Calculated properties

Co4Ti3Mn (Im-3m) by r2SCAN → volume per atom 12.8 A^3/atom
CsKAg2O4 (C2) by MACE-MPA-0 (machine-learned potential) → volume per atom 24.3 A^3/atom
In3Al2N2As3 (R3m) by r2SCAN → volume per atom 20.6 A^3/atom
RhSrGe3 (I4mm, no. 107), at 7.5 GPa by PBEsol → volume per atom 18.4 A^3/atom
SrLaAu2P2 (P-3m1), -2.4% uniaxial strain along [11-20] by r2SCAN → volume per atom 22.6 A^3/atom
AlIrOsZr (F-43m, no. 216) by WC → volume per atom 15.5 A^3/atom
Rh3P3I5Cl (P31m, no. 157) by vdW-DF2 → volume per atom 28.2 A^3/atom
AlNiGe (F-43m, no. 216), ε_[110] = +1.6%, uniaxial by r2SCAN → volume per atom 14.7 A^3/atom
Mg3LiKO4 (Cm, no. 8) by HSE06 → volume per atom 12.3 A^3/atom
ordered Sn0.875Si0.125 (R3m, no. 160) by HSE06 → volume per atom 33.1 A^3/atom
Cs4AsI (R-3m) by r2SCAN → volume per atom 59.0 A^3/atom
ZnHgBe2Te4 (P3m1, no. 156) by HSE06 → volume per atom 27.0 A^3/atom
ZnPtHfMg (F-43m, no. 216), (001) plane strained biaxially by -0.75% by MACE-MPA-0 (machine-learned potential) → volume per atom 17.2 A^3/atom
Au2Cs3Br (Immm, no. 71) by vdW-DF3-opt2 → volume per atom 46.4 A^3/atom
CuAu (Pmmn, no. 59) by MACE-MPA-0 (machine-learned potential) → volume per atom 15.2 A^3/atom [lab value: CuAu (P4/mmm): volume 14.39 Å³/atom (diffraction)]
AgIrMo5Ti (Pmm2, no. 25) by PET-MAD-S 1.6 (machine-learned potential) → volume per atom 15.6 A^3/atom